BaNiSi (101) in P4/nmm (11.1 Å film) was studied in rMS-RPBEl (remark: doubtful: it includes the strain energy of another functional's geometry), where its surface energy equals 0.63 J/m2.
When Fe0.5Ni0.5 (alloy, Fm-3m) is measured, the saturation moment per atom is 1.69 μB (experimental value quoted from Swartzendruber et al.). NiFe in I4_1/amd was studied in r²SCAN, where its magnetic moment equals 1.85 μB/atom.
Within DFT-LDA, the (110) surface of In2SbSe in P4/mmm (8.9 Å film) (remark: doubtful: it includes the strain energy of another functional's geometry) is found to have a surface energy of 0.40 J/m2.
Within r²SCAN, Mg4ZrNb3N8 in R-3m is found to have a lattice constant a of 6.188 Å and a lattice constant c of 15.45 Å.